{"compound": "ZrNb2MoSi4", "space_group": "R-3m", "method": "DFT (PBEsol)", "D(E) averaged from about 0.2 eV below to about 0.2 eV above EF [states/eV per atom]": 0.751}
{"compound": "HfPSe", "space_group": "Immm", "method": "AM05", "D(E) averaged from about 0.2 eV below to about 0.2 eV above EF [states/eV per atom]": 0.145}
{"compound": "VNi7", "space_group": "P-6m2", "method": "PBEsol+SOC", "D(E) averaged from about 0.2 eV below to about 0.2 eV above EF [states/eV per atom]": 1.530}
{"compound": "Ni5Cu", "space_group": "P-6m2", "system": "(0001) biaxial strain, ε = +0.75%", "method": "HSE06 hybrid DFT", "D(E) averaged from about 0.2 eV below to about 0.2 eV above EF [states/eV per atom]": 0.298, "spin polarization near EF [%]": -24.43, "maximum spin magnetic moment on a single atom [μ_B]": 1.060}
{"compound": "TaRuCoCu", "space_group": "Pmmm", "method": "DFT (PBEsol)", "D(E) averaged from about 0.2 eV below to about 0.2 eV above EF [states/eV per atom]": 0.797, "Fermi-surface average of vF [10⁵ m/s]": 2.498, "spin polarization near EF [%]": -52.00, "Hill shear modulus [GPa]": 110.9, "Hill Young's modulus EH [GPa]": 290.0, "maximum spin magnetic moment on a single atom [μ_B]": 0.525}
{"compound": "NiAu3In", "space_group": "I4mm", "system": "pressure: 5 GPa", "method": "r2SCAN meta-GGA", "D(E) averaged from about 0.2 eV below to about 0.2 eV above EF [states/eV per atom]": 0.475}
{"compound": "MnN2Se2", "space_group": "P-3m1", "method": "rev-vdW-DF2+SOC", "D(E) averaged from about 0.2 eV below to about 0.2 eV above EF [states/eV per atom]": 0.258, "maximum spin magnetic moment on a single atom [μ_B]": 2.721, "maximum absolute local orbital moment [μ_B]": 0.028}
{"compound": "ZrN (zirconium(III) nitride)", "space_group": "P-62m", "system": "lattice parameters set to ZrO values", "method": "HSE06 hybrid DFT", "D(E) averaged from about 0.2 eV below to about 0.2 eV above EF [states/eV per atom]": 0.227}
{"compound": "Ti3S4Te2", "space_group": "P-3m1", "system": "(0001) biaxial strain, ε = -0.75%", "method": "rev-vdW-DF2", "D(E) averaged from about 0.2 eV below to about 0.2 eV above EF [states/eV per atom]": 0.420, "strain-induced change in total energy [meV atom⁻¹]": 1.206, "mean in-plane stress σ∥ (positive = tensile) [GPa]": -1.085}
{"compound": "B2 iron monoaluminide", "system": "uniaxial strain ∥ [110]: -2%", "method": "r²SCAN+SOC", "D(E) averaged from about 0.2 eV below to about 0.2 eV above EF [states/eV per atom]": 1.032, "maximum spin magnetic moment on a single atom [μ_B]": 0.885, "maximum absolute local orbital moment [μ_B]": 0.047, "experimental value": "unstrained FeAl (Pm-3m): ordered moment 0 μB (for Fe)"}
{"compound": "MnAgCuAl", "space_group": "F-43m", "system": "-1% biaxial strain in the (001) plane", "method": "DFT (PBEsol)", "D(E) averaged from about 0.2 eV below to about 0.2 eV above EF [states/eV per atom]": 0.341, "Fermi-surface average of vF [10⁵ m/s]": 7.644, "spin polarization near EF [%]": -7.84, "maximum spin magnetic moment on a single atom [μ_B]": 3.530, "magnetocrystalline anisotropy per atom (positive favours an easy axis over an easy plane) [meV atom⁻¹]": -0.002, "magneto-crystalline anisotropy energy (MAE) per volume (positive values favour an easy axis) [MJ/m³]": -0.025}
{"compound": "CoNi", "space_group": "Pmma", "system": "at 20 GPa", "method": "DFT (PBEsol)", "D(E) averaged from about 0.2 eV below to about 0.2 eV above EF [states/eV per atom]": 0.972, "Fermi-surface average of vF [10⁵ m/s]": 2.772, "spin polarization near EF [%]": -70.22, "Hill shear modulus [GPa]": 138.2, "Hill Young's modulus EH [GPa]": 363.7, "maximum spin magnetic moment on a single atom [μ_B]": 1.671, "experimental value": "CoNi (Fm-3m) at ambient pressure: ordered moment 1.8 μB (for Co, neutron diffraction); CoNi (fcc, Fm-3m) at ambient pressure: shear modulus 69.6 GPa, Young's modulus 183.4 GPa (tensile test)"}
{"compound": "Sr2CaRuO6", "space_group": "I4/m", "system": "ε_biax = -2.4% in the (001) plane, all other strains zero", "method": "DFT (PBEsol)", "D(E) averaged from about 0.2 eV below to about 0.2 eV above EF [states/eV per atom]": 0.374, "spin polarization near EF [%]": 76.87, "maximum spin magnetic moment on a single atom [μ_B]": 1.224, "strain-induced change in total energy [meV atom⁻¹]": 14.15, "mean in-plane stress σ∥ (positive = tensile) [GPa]": -7.126}
{"compound": "TiMoSe4", "space_group": "Cmm2", "method": "vdW-DF-cx", "D(E) averaged from about 0.2 eV below to about 0.2 eV above EF [states/eV per atom]": 0.674}
{"compound": "anti-CdI2-type ditantalum carbide", "system": "(10-10) biaxial strain, ε = -4.5%", "method": "HSEsol", "D(E) averaged from about 0.2 eV below to about 0.2 eV above EF [states/eV per atom]": 0.133}
{"compound": "Zr3MoCN3", "space_group": "P4/mmm", "method": "DFT (PBEsol)", "D(E) averaged from about 0.2 eV below to about 0.2 eV above EF [states/eV per atom]": 0.486, "Hill shear modulus [GPa]": 157.5, "Hill Young's modulus EH [GPa]": 397.9, "C11 [GPa]": 539.3, "C12 [GPa]": 137.3, "C13 [GPa]": 130.8}
{"compound": "Ba2LaCoO6", "space_group": "Fm-3m", "method": "DFT (PBEsol)", "D(E) averaged from about 0.2 eV below to about 0.2 eV above EF [states/eV per atom]": 0.530, "spin polarization near EF [%]": -99.29, "maximum spin magnetic moment on a single atom [μ_B]": 1.370}
{"compound": "TiPd7", "space_group": "Fm-3m", "system": "pressure: 3 GPa", "method": "optB86b-vdW", "D(E) averaged from about 0.2 eV below to about 0.2 eV above EF [states/eV per atom]": 1.089}
{"compound": "Ag2GeO3 (silver metagermanate)", "space_group": "Imm2", "method": "SOGGA", "D(E) averaged from about 0.2 eV below to about 0.2 eV above EF [states/eV per atom]": 0.091}
{"compound": "ScCoTiSi2", "space_group": "C2/m", "system": "(100) biaxial strain, ε = +1%", "method": "r2SCAN meta-GGA", "D(E) averaged from about 0.2 eV below to about 0.2 eV above EF [states/eV per atom]": 0.558, "strain-induced change in total energy [meV atom⁻¹]": 2.500, "mean in-plane stress σ∥ (positive = tensile) [GPa]": 2.846}
{"compound": "TiPd", "space_group": "P4/mmm", "method": "r2SCAN meta-GGA", "D(E) averaged from about 0.2 eV below to about 0.2 eV above EF [states/eV per atom]": 1.244, "Fermi-surface average of vF [10⁵ m/s]": 3.678}
{"compound": "ScMnFe2C", "space_group": "P4/mmm", "method": "DFT (PBEsol)", "remark": "doubtful", "D(E) averaged from about 0.2 eV below to about 0.2 eV above EF [states/eV per atom]": 1.068, "Hill shear modulus [GPa]": 105.2, "Hill Young's modulus EH [GPa]": 267.1, "C11 [GPa]": 408.9, "C12 [GPa]": 137.6, "C13 [GPa]": 73.47}
{"compound": "MnFe3", "space_group": "Pmma", "method": "HSE06 hybrid DFT", "D(E) averaged from about 0.2 eV below to about 0.2 eV above EF [states/eV per atom]": 0.362, "spin polarization near EF [%]": -46.48, "maximum spin magnetic moment on a single atom [μ_B]": 3.578}
{"compound": "AuNi2IO6", "space_group": "R3", "system": "on the lattice of AgNi2IO6", "method": "DFT (PBEsol)", "D(E) averaged from about 0.2 eV below to about 0.2 eV above EF [states/eV per atom]": 0.630}